According to PBEsol, the (001) surface plane of PaC₂ [I4/mmm] (9.1 Å film) has a WF of 4.52 eV.
According to MEAM (force field), the (001) surface plane of PtNi₂ [P2/m] (6.3 Å film) has a specific surface energy of 1.60 J m-2.
At the vdW-DF2 level, a neutral Al vacancy (V_Al) (site 2 of 3) in ordered ZnGa₀.₅Al₁.₅O₄ [Cm] (28-atom cell) (remark: doubtful: the moment doesn't fit the electron count, so bands are partly filled on this k-mesh) shows a calculated width of the largest electronic gap close to EF of 2.732 eV and a calculated gap between the highest occupied and lowest unoccupied levels of 0.000 eV.
According to WC, W at the Ta position (W_Ta) (site 3 of 3) in Ta₅VC₆ [P-3m1] (20% W) has a density of states within about 0.4 eV of the Fermi energy of 0.402 states/eV per atom.
According to PBE, the (10-10) surface plane of InP [P6₃/mmc] (10.1 Å film) has a mean distance to the closest neighbouring atom of 2.753 Å, a film thickness (nucleus to nucleus) of 9.063 Å and a shortest interatomic contact of 2.734 Å.
At the PBE level, the (11-20) surface plane of LiBiO₃ [R-3c] (10.9 Å film) shows a specific surface energy of 0.98 J m-2.
According to LDA, the (110) surface plane of CuAu-type NiPt (15.4 Å film) has a density of states within about 0.2 eV of the Fermi energy of 1.731 states/eV per atom, a spin polarization near EF of -49.82 % and a largest atomic spin magnetic moment of 0.745 μB.
In experiments on InSb (F-43m), the shear modulus is 22.1 GPa (isotropic average of measured elastic constants), the Young's modulus is 61.9 GPa (zincblende, isotropic polycrystal average), the C11 is 67.2 GPa (ZnS type, single crystal, adiabatic), the C12 is 37.35 GPa (zincblende, 298 K), the C44 is 30.2 GPa (single crystal, 300 K) and the Poisson's ratio is 0.27 (sphalerite). According to PBE, zinc-blende InSb [F-43m] (remark: doubtful: the k-mesh, or the interpolation on it, may be too coarse) has a G_VRH of 14.39 GPa, a Young's modulus E in the Hill approximation of 38.23 GPa, an elastic stiffness coefficient c11 of 51.66 GPa, an elastic stiffness coefficient c12 of 29.94 GPa, an elastic stiffness coefficient c44 of 17.38 GPa and a ν_VRH of 0.329.
At the HSE06 level, neutral antisite Ga on the Te sublattice (Ga_Te) in a sheet of GaTe (36-atom cell) (remark: doubtful) shows a total spin magnetic moment of the cell of 1 μB.
According to r²SCAN, the (11-20) surface plane of CuPt-ordered GaAs₀.₅Sb₀.₅ (10.6 Å film) (remark: doubtful: it includes the strain energy of another functional's geometry) has a specific surface energy of 0.56 J m-2.
According to LAK, a neutral Ge vacancy (V_Ge) (6-fold site) in ordered Sn₀.₅Ge₂.₅N₄ [F-43m] (28-atom cell) has a total spin magnetic moment of the cell of 4 μB and a largest atomic spin magnetic moment of 0.527 μB.
According to PBE, the (11-20) surface plane of ordered Sn₀.₇₅Si₀.₂₅ [P3m1] (4.4 Å film, hydrogen-capped) has an E_vac − E_CBM of 3.18 eV.
At the PET-OMAD-S (machine-learned potential) level, the (11-20) surface plane of YInN₂ [R-3m] (3.4 Å film) shows a specific surface energy of 1.53 J m-2.
According to PBE, the (001) surface plane of YNbO₄ [P2/c] (10.5 Å film) has an E_vac − E_CBM of 3.82 eV.
At the LAK level, a two-dimensional crystal of AlCl₃ shows a calculated width of the largest electronic gap close to EF of 6.567 eV and a calculated gap between the highest occupied and lowest unoccupied levels of 6.567 eV.
At the r²SCAN level, W at the Ir position (W_Ir) in IrO₂ [P4₂/mnm] (1 in 8) shows a density of states within about 0.4 eV of the Fermi energy of 0.444 states/eV per atom.
Experimentally, TiSb2 (I4/mcm) has a = 6.66, c = 5.81 Å (CuAl2 type). According to PBEsol, TiSb2 [I4/mcm] has an a-axis lattice constant of 6.640 Å and a c-axis length of 5.710 Å.
According to PBEsol, the (100) surface of Co2ZrSi2 [I4/mmm] (5.6 Å film) has a density of states within about 0.2 eV of the Fermi energy of 1.072 states/eV per atom.
Measurements on TiO2 (C2/m) find a band gap of 3.15 eV (bronze, TiO2(B)). According to PBE, TiO2(B) [C2/m] has a calculated energy gap of 2.76 eV.
According to PBE, ordered Sc₀.₁₂₅In₀.₃₇₅Ga₀.₅N [P1] (remark: doubtful: it includes the strain energy of another functional's geometry) has a formation energy from the elements of -0.36 eV/atom.
According to vdW-DF, TiMoS₄ [P-1] has a density of states within about 0.4 eV of the Fermi energy of 0.622 states/eV per atom.
According to PBE, the (11-20) surface of Ga3Al2P4As [R3m] (3.9 Å film) has an ionisation energy of 5.70 eV.
According to HSE06@PBE, the (010) surface plane of AlB₃N₂P₂ [Cm] (7.6 Å film) has a calculated energy gap of 1.65 eV.
At the r²SCAN level, the (11-20) surface plane of ordered In₀.₆Ga₀.₂Al₀.₂Sb [R3m] (4.5 Å film) shows a specific surface energy of 0.39 J m-2.